Benchmark for SrCO3 (Pnma)

Density. Calculations give 3.285 g/cm³ with PBE. In the lab it is 3.785 g/cm³ (orthorhombic) and 3.7 g/cm³ (strontianite).

Formation energy. Calculations give -2.289 eV/atom with PBE and -2.278 eV/atom with SevenNet-l3i5 (machine-learned potential). Experiment gives -1218 kJ/mol, or -2.525 eV/atom (formation enthalpy, strontianite, 298 K).

Volume. Calculations give 14.14 Å³/atom with PET-OMAD-S (machine-learned potential), 14.87 Å³/atom with PBE and 14.94 Å³/atom with SevenNet-l3i5 (machine-learned potential). Experiment gives 12.84 Å³/atom (diffraction).